{"formula": "K2CdSiTe4", "sg": "I-42m", "case": "+1.2% shear strain between [110] and [001]", "xc": "hybrid DFT (HSE06)", "calculated bandgap energy [eV]": 1.83}
{"formula": "tetragonal In2AsN", "sg": "P4/mmm", "case": "under 8 GPa pressure", "xc": "r2SCAN+SOC", "calculated bandgap energy [eV]": 0.00}
{"formula": "D023 Pd3In", "case": "uniaxial strain ε = +2% along [001]", "xc": "DFT-LDA", "calculated bandgap energy [eV]": 0.00}
{"formula": "tetragonal MgCd2ZnTe4", "sg": "I-4", "xc": "DFT-LDA", "calculated bandgap energy [eV]": 1.19}
{"formula": "SrScPO", "sg": "Pmc21", "xc": "WC", "calculated bandgap energy [eV]": 1.37}
{"formula": "cubic Pb2ScNbO6", "sg": "Fm-3m", "xc": "hybrid DFT (HSE06)", "calculated bandgap energy [eV]": 3.67, "lab value": "Pb2ScNbO6 (alloy, Pm-3m): band gap = 3.2 eV (optical absorption edge)"}
{"formula": "trigonal Cs2AgRhCl6", "sg": "P-3m1", "case": "(10-10)-plane biaxial strain: +2%, cell clamped out of plane", "xc": "DFT-LDA", "calculated bandgap energy [eV]": 1.27}
{"formula": "rhombohedral RaSrSTe", "sg": "R3m", "case": "uniaxial strain ε = +3% along [0001]", "xc": "hybrid DFT (HSE06)", "calculated bandgap energy [eV]": 2.41}
{"formula": "tetragonal HfZrGe2", "sg": "P4/mmm", "xc": "DFT (r2SCAN)", "calculated bandgap energy [eV]": 0.00}
{"formula": "tetragonal Cs2CaZnAs2", "sg": "P-4m2", "xc": "hybrid DFT (HSE06)", "calculated bandgap energy [eV]": 1.35}
{"formula": "monoclinic Al3Te2Se", "sg": "C2/m", "xc": "HISS", "calculated bandgap energy [eV]": 0.00}
{"formula": "In3Al2PAs4", "sg": "R3m", "xc": "DD-r2SCANH", "calculated bandgap energy [eV]": 1.39}
{"formula": "trigonal Nb2W3Mo4", "sg": "P-3m1", "case": "(0001)-plane biaxial strain: +1%, cell clamped out of plane", "xc": "DFT (r2SCAN)", "calculated bandgap energy [eV]": 0.00}
{"formula": "hexagonal AlCo3Ge2", "sg": "P6/mmm", "xc": "DFT-LDA", "calculated bandgap energy [eV]": 0.00}
{"formula": "MgZnSe2", "sg": "R-3m", "xc": "DFT (r2SCAN)", "calculated bandgap energy [eV]": 0.87}
{"formula": "tetragonal La6InAgZn4", "sg": "I4/mmm", "case": "uniaxial strain ε = +1.2% along [001]", "xc": "hybrid DFT (HSE06)", "calculated bandgap energy [eV]": 0.00}
{"formula": "orthorhombic NbSi", "sg": "Cmcm", "case": "fixed ZrSi cell", "xc": "DFT (PBEsol)", "calculated bandgap energy [eV]": 0.00}
{"formula": "LiCu2VSeS3", "sg": "Cm", "xc": "DD-r2SCANH", "calculated bandgap energy [eV]": 2.40}
{"formula": "orthorhombic SnS", "sg": "Pnma", "case": "ε_biax = +1% in the (100) plane", "xc": "DD-RSH-CAM", "remark": "doubtful: the result may owe much to the strain of another method's geometry", "calculated bandgap energy [eV]": 1.45, "lab value": "unstrained SnS (herzenbergite, Pnma): band gap = 1.1 eV (indirect)"}
{"formula": "rhombohedral Ge3C", "sg": "R-3m", "case": "(0001)-plane biaxial strain: +2.4%, cell clamped out of plane", "xc": "TM", "calculated bandgap energy [eV]": 0.00}
{"formula": "monoclinic Zn5Se4Te", "sg": "C2/m", "xc": "hybrid DFT (HSE06)", "calculated bandgap energy [eV]": 0.00}
{"formula": "orthorhombic MgLuAlO4", "sg": "Imma", "case": "uniaxial strain ε = +1% along [010]", "xc": "r2SCAN50", "calculated bandgap energy [eV]": 8.38}
{"formula": "rhombohedral AgNa2LaI6", "sg": "R3", "xc": "WC", "calculated bandgap energy [eV]": 2.58}
{"formula": "monoclinic Zn4AsPN6", "sg": "Cm", "xc": "hybrid DFT (HSE06)", "calculated bandgap energy [eV]": 3.53}